First-principles data

Crystal & Space group & System & lab value & Method & Remark & Calculated energy gap [eV] \\
\hline
orthorhombic HfO4Sn & Cmmm, No. 65 & under 2.5 GPa & - & PBE0@PBE & - & 5.02 \\
orthorhombic Cl8SbTa & Cmmm, No. 65 & under 1.5 GPa & - & optB88-vdW & - & 1.21 \\
hexagonal Hf2O6PbSr & P-6m2, No. 187 & - & - & HSE06 & - & 3.92 \\
rhombohedral ordered Na0.5Li0.5NbO3 & R3, No. 146 & uniaxially strained by -2.4% along [0001] & - & HSE06@PBE & - & 5.19 \\
zinc-blende CdSe & F-43m, No. 216 & - & band gap = 1.7 eV (zincblende, 300 K) & GW (G0W0 from PBE) & - & 1.27 \\
Ag2LiScCl6 & Fm-3m & - & - & HSE06 & - & 3.10 \\
cubic HfInZr2 & Fm-3m, No. 225 & - & - & r2SCAN+rVV10 & - & 0.00 \\
CdAl2Se2Te2 & C2 & -3% biaxial strain in the (001) plane & - & LAK & - & 2.23 \\
rhombohedral HgPbS5Zn3 & R3m, No. 160 & - & - & PBEsol & - & 0.58 \\
Ta & Im-3m & +4.5% biaxial strain in the (110) plane & unstrained Ta (Im-3m): band gap = 0 eV (a metal, no gap) & PBEsol & - & 0.00 \\
Hf3S5Te & - & two-dimensional structure & - & MS2 & - & 1.11 \\
hexagonal ordered W0.5Mo0.5S2 & P-6m2, No. 187 & +3% [11-20] uniaxial strain, lateral dimensions fixed & unstrained W0.5Mo0.5S2 (alloy, P63/mmc): band gap = 1.4 eV (photoluminescence at ambient conditions) & HSE06@PBE & - & 1.32 \\
hexagonal C2HfSi & P63mc, No. 186 & - & - & PBEsol & - & 0.96 \\
rhombohedral BiSbSeTe2 & R3m, No. 160 & uniaxially strained by -2.4% along [0001] & - & HSE06@PBE & doubtful: the step to a band edge, which was taken from another method's bands, may not hold here & 0.00 \\
trigonal ordered CuGa0.5In0.5O2 & P-3m1, No. 164 & - & - & GW (G0W0 from PBE) & - & 1.59 \\
14H-SiC & P3m1 & - & SiC (2H, P63mc): band gap = 3.33 eV & HSE06@PBE & - & 2.74 \\
tetragonal ordered Sc0.5Al0.5N & P4/mmm, No. 123 & (100)-plane biaxial strain: -1.5% & - & GW (G0W0 from PBE) & - & 1.58 \\
trigonal ordered MoSe0.5Te1.5 & P3m1, No. 156 & - & - & HSE06 & - & 1.06 \\
In4PAs2Sb & R3m & +1% biaxial strain in the (0001) plane & - & LDA & - & 0.00 \\
monoclinic La2LuO6Y & Pm, No. 6 & - & - & HSE06@PBE & - & 5.34 \\
orthorhombic Hg3NaO2 & Pmma, No. 51 & keeping the InHg3O2 lattice & - & PBE & - & 0.00 \\
InBC & P-6m2 & - & - & PBE & - & 0.00 \\
MgSnO3 & Pm-3m & - & MgSnO3 (phase not stated): optical gap = 3.38 eV (film, direct allowed, spray-deposited from 1:1 Mg:Sn solution, annealed at 500 C, Tauc plot) & GW (G0W0 from PBE) & - & 2.29 \\
BN & F-43m & - & band gap = 6.36 eV (zincblende, 298 K) & HSE06 & - & 5.89 \\